{"formula": "Cd₂Zn₂S₃Te", "sg": "Pm, monoclinic", "case": "Cu_Zn defect (next to 3 S and 1 Te), substituted fraction x = 1/8", "xc": "r2SCAN", "calculated widest gap near the Fermi level [eV]": 1.149, "calculated gap between filled and empty levels [eV]": 0.000}
{"formula": "RaAs2O6", "sg": "P-31m", "case": "(10-11) surface, 7.0 Å film", "xc": "BEEF-vdW", "calculated smallest direct gap [eV]": 3.277}
{"formula": "NiSnSb₂(112̄0) surface", "sg": "P3m1, trigonal", "case": "6.1-Å-thick slab", "xc": "SevenNet-0 (machine-learned potential)", "surface energy [J/m2]": 0.07}
{"formula": "Y₅RuCu₄(110) surface", "sg": "P4/mmm, tetragonal", "case": "7.2-Å-thick slab", "xc": "HSE06", "calculated band gap [eV]": 0.00}
{"formula": "Ni3GeSi", "sg": "P-6m2", "xc": "PBEsol", "bulk modulus [GPa]": 190}
{"formula": "Zr2PdGe2", "sg": "P4/mbm", "case": "(100) surface, 6.6 Å film", "xc": "r2SCAN", "mean distance to the nearest neighbour [Å]": 2.619, "distance between the film's outermost nuclei [Å]": 5.528, "shortest distance between two atoms [Å]": 2.497}
{"formula": "CsSc₃Cu₂Te₆", "sg": "C2/m, monoclinic", "case": "V_Te× defect (next to 4 Sc), supercell size: 36 atoms", "xc": "PBEsol", "remark": "doubtful: the moment doesn't fit the electron count, so bands are partly filled on this k-mesh", "net spin moment of the cell [μB]": 1.168, "largest spin moment on one atom [μB]": 0.119}
{"formula": "Cu₃AsS₄", "sg": "P4̄3m, cubic", "case": "Fe_Cu defect, substituted fraction x = 1/12", "xc": "r2SCAN", "substitution energy [eV]": -0.31}
{"formula": "AgAlTe₂", "sg": "Pmn2₁, orthorhombic", "measured": "AgAlTe2 (I-42d): volume 29.31 Å³/atom (diffraction)", "xc": "PET-OMat-S (machine-learned potential)", "volume [Å³/atom]": 31.9}
{"formula": "Sc₇Ge₂Te₂", "sg": "Imm2, orthorhombic", "xc": "r2SCAN", "formation energy [eV/atom]": -0.93}
{"formula": "PdTl₂F₅", "sg": "P4/mmm, tetragonal", "case": "Pdᵢ× defect, 32-atom supercell, elemental reference states", "xc": "r2SCAN", "formation energy [eV]": 1.09}
{"formula": "BaSrNiSbO6", "sg": "F-43m", "xc": "SCAN", "volume [Å³/atom]": 12.4}